## orthorhombic intermetallic MnFePtNi9 [#38], +2.4% biaxial strain parallel to (001)
PBE results
calculated VBM–CBM gap: 0.00 eV

## Al2PBr, sheet
PBE+D3(BJ) results
E_vac − E_VBM: 4.67 eV

## orthorhombic HfGeO4 [#30]
PBE results
electron effective mass: 0.51 m_0

## 1T-TiSe2, +0.8% biaxial strain parallel to (0001)
rev-vdW-DF2 results
cell parameter a: 3.548 Å
lattice parameter c: 5.954 Å
theoretical density: 5.264 g/cc
average nearest-neighbour interatomic distance: 2.560 Å
shortest Se nearest-neighbour distance: 2.560 Å
longest Se–X distance (X = first-shell neighbor): 2.560 Å
expt.: unstrained TiSe2 (hexagonal, P-3m1): a = 3.53 Å, density = 5.26 g/cm³

## rock-salt CrN [Fm-3m], -3% uniaxial strain along [111]
PBEsol results
remark: not the ground state; doubtful: the average over energy may be far from the value at the Fermi level itself, and can even change the other way
DOS near EF (about ±0.2 eV): 1.133 states/eV per atom

## trigonal GeTiO4 [#149], in the unit cell of GeSiO4
r2SCAN results
average nearest-neighbour interatomic distance: 1.724 Å
average of the 4 shortest interatomic distances from the Ti site: 1.788 Å

## paraelectric LiNbO3, at 1.5 gigapascals
PBEsol results
cell parameter a: 5.167 Å
lattice parameter c: 13.61 Å
theoretical density: 4.682 g/cc
average nearest-neighbour interatomic distance: 1.957 Å
shortest O nearest-neighbour distance: 1.952 Å
longest O–X distance (X = first-shell neighbor): 1.977 Å
expt.: LiNbO3 (R-3c) at ambient pressure: a = 5.138, c = 13.499 Å (diffraction); LiNbO3 (R3c) at ambient pressure: density = 4644 kg/m³ (single crystal, 277 K)

## monoclinic CSi2O6 [#5]
r2SCAN results
theoretical density: 2.946 g/cc
average nearest-neighbour interatomic distance: 1.483 Å
cell parameter a: 7.556 Å
cell length b: 4.822 Å
lattice parameter c: 5.081 Å
conventional-cell β: 91.04 °